Simulation summary

Rb2CaBr4 [C2/m] by r2SCANh → calculated max. energy gap near EF 5.475 eV, calculated gap between the highest occupied and lowest unoccupied levels 5.475 eV
AgSrBa2 [Pnma], (100) surface, 12.7 Å film by GGA-PBEsol → density of states within about 0.2 eV of the Fermi energy 1.277 states/eV per atom
ordered SnS0.75SeTe0.25 [R3m], neutral S vacancy, 24-atom cell, from the pure elements by r²SCAN → E_f 1.6 eV
HZn2BO4 [P2_1] by HSE → unit cell dimension a 5.778 Å, cell length b 4.938 Å, cell length c 7.121 Å [lab value: a = 5.731, b = 4.952, c = 6.881 Å (single crystal, 293 K, single-crystal X-ray diffraction, on the paper's own axes)]
InPd9Nb2 [P4/mmm] by OFR2 → density of states within about 0.4 eV of the Fermi energy 0.781 states/eV per atom
Mn3Sr2As2O2 [I4/mmm], (100) surface, 3.9 Å film by HSE (remark: doubtful: it includes the strain energy of another functional's geometry) → surface energy per unit area 0.7 J/m²
double perovskite InSr2SbO6, Cl replacing O (site 3 of 3), 1 in 24 by GGA-PBEsol → ΔE_sub 3.1 eV
Fe6MgCaO10 [Amm2] by PET-OMat-S (machine-learned potential) → mean atomic volume 11 Å3/atom
W3MoS2Se6 [Cm], neutral Se interstitial, 24-atom cell by HSE06+D3(BJ) (remark: doubtful: the cells may differ in a second way, such as a distortion that only some of them made, so their differences needn't come from the stated change) → calculated max. energy gap near EF 0.906 eV, calculated gap between the highest occupied and lowest unoccupied levels 0.906 eV
NiIr9Ti2 [P4/mmm], neutral Ir vacancy (site 3 of 4), 48-atom cell, from the pure elements by r²SCAN → E_f 2.6 eV
ScYLa2 [R3m], (11-20) surface, 3.5 Å film by BEEF-vdW (remark: doubtful: it includes the strain energy of another functional's geometry) → surface energy per unit area 1.0 J/m²
ZnIr6Ti5 [C2/m], neutral Zn-on-Ir antisite (next to 4 Ir, 6 Ti and 2 Zn), 24-atom cell, from the pure elements by r2SCAN+D3(BJ) → E_f 1.4 eV
Ag2PtY [I4/mmm], (100) surface, 4.0 Å film by N12 → work function Φ 3.1 eV
RuLa [P6_3/mmc] by DFT-LDA (remark: doubtful) → density of states within about 0.4 eV of the Fermi energy 0.614 states/eV per atom
Sn2NbHfS8 [P3m1], Bi replacing Sn (site 2 of 2), 1 in 6 by r2SCAN+D3(BJ) → ΔE_sub 1.6 eV
SnTiS3Se, neutral S vacancy (site 4 of 6) in a sheet, 36-atom cell by DFT-LDA → total spin magnetic moment of the cell 1.991 μ_B, maximum site-projected spin moment 0.580 μ_B